At the GGA-PBEsol level, Co4AsP3O4 (space group Cm) (remark: doubtful) shows a directionally averaged hole effective mass (harmonic mean) of 5.858 m₀.
At the r²SCAN+D3(BJ) level, Pt2V2Se7Te (space group P3m1) ((10-10)-layered antiferromagnetic order) shows a theoretical Eg of 0.00 eV.
At the GGA-PBEsol level, NaCoC4O4 (space group I-4m2) shows a cell volume per atom of 15.3 Å^3/atom. Experimentally, NaCoC4O4 (Pbcm) has a volume of 17.49 Å³/atom (diffraction).
At the PET-MAD-S 1.6 (machine-learned potential) level, SnTi8 (space group I4/mmm) shows a G_Hill of 47.90 GPa, a VRH-averaged elastic modulus E of 123.7 GPa, a C11 of 176.6 GPa, a C12 of 43.52 GPa, a C13 of 80.56 GPa and a C33 of 126.6 GPa.
At the MACE-MPA-0 (machine-learned potential) level, Al2La2Ge (space group Cmcm) shows a cell volume per atom of 25.5 Å^3/atom.
According to rev-vdW-DF2, PtSn2ZrSe8 (space group P2/m) (pressurized to 3 GPa) has a cell volume per atom of 23.4 Å^3/atom.
According to r²SCAN+rVV10, Sn2NbS3Se3 (space group R3) (pressurized to 2 GPa) has a reflectivity at 589 nm of 30.47 %, a RI at 589 nm of 3.017, a k at 589 nm of 1.105, a RI at 193 nm of 1.939 and a k at 193 nm of 2.294.
At the r²SCAN level, Pt3Pd3Ge8 (space group P2/m) shows a lattice constant a of 6.910 Å, a b lattice parameter of 3.947 Å, a lattice constant c of 9.293 Å, a density of 10.05 g/cm^3, an avg. NN distance rNN of 2.546 Å and a β angle of the conventional unit cell of 104.4 °.
According to HSE, ZnNi5 (space group P6/mmm) has a theoretical Eg of 0.00 eV.
According to PET-OMat-S (machine-learned potential), Nb2RuMo (space group P4/mmm) (remark: without LO-TO splitting) has a highest Γ-point phonon frequency of 264 cm^-1.
According to r²SCAN, CuGe4 (space group P3121) has a B0 of 69 GPa.
At the HSE12 level, Li4Cu2La3 (space group C2/m) shows a cell volume per atom of 25.2 Å^3/atom.
At the mBEEF level, Al4Ga2N3As3 (space group Cm) (uniaxial strain ε = +1% along [010]) shows a N(E) within ~0.4 eV of EF of 0.064 states/eV per atom.
According to GGA-PBEsol, CoRu3V4 (space group P4/mmm) has a net magnetization of 0.17 μB/atom.
According to GGA-PBEsol, Al3Co4Si (space group R3) (+3.6% shear, axes [1-100] and [0001]) has a N(E) within ~0.2 eV of EF of 0.826 states/eV per atom, an E(ε) − E(0) of 4.388 meV/atom and a tangential stress of 3.412 GPa.
At the HSE level, CoNi3 (space group I4/mmm) shows a cell volume per atom of 11.2 Å^3/atom.
According to WC, Al2CuSbSe2 (space group I-4m2) (remark: doubtful: it includes the strain energy of another functional's geometry) has an enthalpy of formation of -0.37 eV atom⁻¹.
At the HISS level, MoKRbCl4Br2 (space group C2) (uniaxial strain ε = -2.4% along [001]) shows a net magnetization of 0.22 μB/atom.
According to r²SCAN+D3(BJ), CTe2 (space group P42/mnm) has a directionally averaged hole effective mass (harmonic mean) of 0.519 m₀.
According to GGA-PBEsol, GaPbInF6 (space group P312) (lattice parameters set to InCdGaF6 values) has a strong-absorption onset (α = 10 μm⁻¹) of 3.206 eV, a reflectivity at 589 nm of 11.07 %, a RI at 589 nm of 1.998, a k at 589 nm of 0.000, a RI at 193 nm of 1.605 and a k at 193 nm of 0.592.
According to r²SCAN+SOC, Sr2Au3Ag4 (space group Fmmm) (-1.5% uniaxial strain along [001]) has a theoretical Eg of 0.00 eV.
According to r²SCAN, Sn2CuAuPd4 (space group Pmmm) has a lattice constant a of 3.946 Å, a b lattice parameter of 4.002 Å, a lattice constant c of 8.195 Å, a density of 11.85 g/cm^3, an avg. NN distance rNN of 2.780 Å and a shortest center-to-vertex distance in the Sn coordination polyhedron of 2.764 Å.
According to MS-PBEl, Ni4PdCo2Pt (space group Pmmm) (remark: doubtful: the cells may be in different spin or electronic states, so their differences needn't come from the stated change) has a N(E) within ~0.2 eV of EF of 0.853 states/eV per atom, a degree of spin polarisation around EF of -66.22 % and a maximum atom-resolved spin moment of 2.058 μ_B.
At the LDA level, α-SnSe (+1.2% shear, axes [100] and [010]) shows a theoretical Eg of 0.40 eV. In the lab, unstrained SnSe (Pnma) shows a band gap of 0.9 eV (indirect).